Simulation summary

AlGa2InS6 (Cm), (010)-oriented surface, 5.5 Å film | PW91 (remark: doubtful: it includes the strain energy of another functional's geometry) | γ_surf 0.3 J/m^2
Mn3VIn2B4 (Cm) | SevenNet-0 (machine-learned potential) | formation energy -0.3 eV per atom
lithium cobalt phosphate (LiCoPO4) (I-4), (100)-oriented surface, 4.8 Å film | WC | electron affinity (EA) 4.8 eV
AgAl (I4_1/amd), (001)-oriented surface, 10.5 Å film | r2SCAN (remark: doubtful) | DOS within ~0.2 eV of E_F 0.374 states/eV per atom
SSeSn (C2/m), free-standing 2D crystal, 1 layer | HSE06@PBE | calculated smallest direct gap 1.782 eV
titanium monosulfide (TiS) (P-6m2), (11-20)-oriented surface, 8.0 Å film | PBE (remark: doubtful: it includes the strain energy of another functional's geometry) | γ_surf 1.7 J/m^2
CoFe2Ni (Cmcm), (001)-oriented surface, 4.1 Å film | EAM (force field) | γ_surf 1.7 J/m^2
Mg3O4Zn (Pm-3m) | HSE06@PBE | calculated maximum gap around the Fermi energy 4.007 eV | calculated HOMO-LUMO gap 4.007 eV
In2SiGeO7 (Cm) | PBE | mixing energy relative to In2Si2O7 and In2Ge2O7 in the C2/m structure 5.121 meV/atom
Ge3H, sheet | PBE | calculated E_g 0.7 eV
Mo2STe3 (P-3m1) | rev-vdW-DF2 | cell length a 3.439 angstrom | c-axis lattice parameter 27.31 angstrom
chalcopyrite copper indium diselenide (I-42d), (110)-oriented surface, 4.2 Å film | PBE+D4 | calculated smallest direct gap 1.189 eV; vs experiment: bulk CuInSe2 (tetragonal, I-42d): band gap 1.01 eV (direct)
Ca8BiSb3O2 (Amm2) | SevenNet-0 (machine-learned potential) | incompressibility 45 GPa
BrMoP (P6_3mc), free-standing 2D crystal, 1 layer | r2SCAN+D3(BJ)-ATM (remark: doubtful) | electron affinity (EA) 5.9 eV
silica (SiO2) (P1), N-on-O substitution (N_O) (site 5 of 8), 12.5% N | PBE0@PBE | calculated maximum gap around the Fermi energy 3.973 eV | calculated HOMO-LUMO gap 2.795 eV | cell spin magnetic moment 1 μB | maximum local spin moment 0.278 μB; vs experiment: undoped SiO2 (amorphous): band gap 9.1 eV
GeO4Si (C222_1) | HSE06@PBE | calculated E_g 6.1 eV
Al3As2InP2 (Pm) | PET-OMat-S (machine-learned potential) | incompressibility 69 GPa
S2Se2SnTi (P2/m) | PBE+D3(BJ) | cell length a 5.682 angstrom | lattice parameter b 3.577 angstrom | c-axis lattice parameter 6.452 angstrom | mass per unit volume 4.923 g/cm3 | nearest-neighbor distance averaged over all atoms 2.527 angstrom | lattice parameter β (conventional cell) 91.87 °
Al2Pd3 (I4/mmm), neutral O interstitial, 25-atom cell, Al-rich | r2SCAN (remark: doubtful) | ΔE_f -1.7 eV
GeN2OSi (P2_1), (100)-oriented surface, 19.3 Å film | HSE06@PBE | electron affinity (EA) 3.5 eV
Al3BN4, free-standing 2D crystal | PET-OMat-S (machine-learned potential) (remark: doubtful: the cell and its end members may not have kept one structure) | mixing energy relative to isostructural BN and AlN sheets 179.6 meV/atom
gamma-magnesium orthogermanate, neutral missing Ge atom (v_Ge), 28-atom cell | MS2 (remark: doubtful: the cell, or its vacuum, may be too small for this result) | maximum local spin moment 0.761 μB
anatase-type zirconium dioxide | SevenNet-0+D3(BJ) (machine-learned potential) | atomic volume 15 A^3/atom; vs experiment: ZrO2 (P21/c): volume 11.72 Å³/atom (diffraction)
rocksalt cesium chloride (Fm-3m), K-on-Cs substitution (K_Cs), 1 in 16 | LDA | substitutional energy 0.3 eV
HfS8Sn2Zr (Pm), free-standing 2D crystal, 1 layer | r2SCAN+D3(BJ) | directional harmonic mean hole mass ⟨1/m_h*⟩⁻¹ 0.376 m_0
boron phosphide (BP), free-standing 2D crystal | PBE | nearest-neighbor distance averaged over all atoms 1.857 angstrom | separation of the outermost nuclei along the surface normal 0.000 angstrom | mean nearest-neighbour (NN) distance of phosphorus for a coordination number of 3 1.857 angstrom
zincblende copper(I) chloride (F-43m), Br-on-Cl substitution (Br_Cl), 1 in 16 | PBEsol | calculated maximum gap around the Fermi energy 0.523 eV | calculated HOMO-LUMO gap 0.523 eV; vs experiment: undoped CuCl (F-43m): band gap 3.5 eV (direct, approximate)
As3Ga2In (P3m1) | PBE | cell length a 4.175 angstrom | c-axis lattice parameter 10.25 angstrom | mass per unit volume 5.140 g/cm3 | nearest-neighbor distance averaged over all atoms 2.522 angstrom | smallest interatomic separation 2.491 angstrom
CoNiSi4 (P4/nmm), (100) surface, 7.5 Å film | PBE | WF 5.0 eV
NbO5Ta (Cm), (010)-oriented surface, 7.7 Å film | PBE | nearest-neighbor distance averaged over all atoms 1.868 angstrom | extent of the slab's atomic coordinates along the surface normal 6.318 angstrom | smallest interatomic separation 1.825 angstrom
AgCuS (Cmcm), (100) surface, 3.9 Å film | PBEsol | electron affinity (EA) 3.0 eV
AlGaNP (P3m1), Pb-on-Ga substitution (Pb_Ga), 1 in 9 | PBEsol | substitutional energy 3.5 eV